Simulation summary

We ran LDA on orthorhombic Sr2Ga2O5 (#71) (remark: doubtful) and found that its direction-averaged hole mass mh (harmonic mean) is 1.845 m_0.

When cubic BaSrScFeO6 (#216) is calculated with TASK (remark: not the ground state), the magnetic moment per atom is 0.30 μ_B/atom.

We ran PBE0 on CdZnSeTe (R3m) and found that its theoretical bandgap energy is 1.43 eV.

When PuNTe (P4/nmm) is calculated with HSE12, the maximum local spin moment is 3.651 μ_B.

We ran r2SCAN on monoclinic In2Al3N5 (#12) (biaxial ε∥ = +2%, (001) plane) and found that its volume per atom is 10.4 Å3/atom.

When triclinic CdHgGe2P3As (#1) is calculated with r2SCAN, the volume per atom is 23.1 Å3/atom.

When NbW2MoS8 (P3m1) (-2.4% uniaxial strain along [1-100]) is calculated with r2SCAN+rVV10, the ⟨ε⊥⟩ is 0.516 %.

When γ-lead tetragermanate is calculated with optB88-vdW (remark: doubtful: it includes the strain energy of another functional's geometry), the formation energy is -1.77 eV per atom.

We ran rev-vdW-DF2 on trigonal W3S2Se2Te2 (#156) (P3m1 ordering, 4% unlike pairs) and found that its formation energy is -0.46 eV per atom.

We ran WC on trigonal SnVMoS6 (#156) (P = 4 GPa) and found that its D(E) averaged from about 0.2 eV below to about 0.2 eV above EF is 0.309 states/eV per atom, its DOS spin polarization near EF is 24.97 % and its maximum local spin moment is 0.961 μ_B.

When orthorhombic Ga2B2N3As (#44) is calculated with r2SCAN+rVV10, the density ρ is 4.827 g cm⁻³, the average nearest-neighbor distance is 1.726 Å, the unit cell dimension a is 3.071 Å, the cell length b is 11.73 Å, the lattice parameter c is 5.311 Å and the average distance from the Ga site to its 3 nearest neighbors is 1.846 Å.

When orthorhombic NaCuZrSe3 (#63) is calculated with HSE06, the theoretical bandgap energy is 0.97 eV. Experimentally, NaCuZrSe3 (Pnma) has an optical gap of 1.0 eV (at an unstated temperature, by diffuse reflectance, on a powder).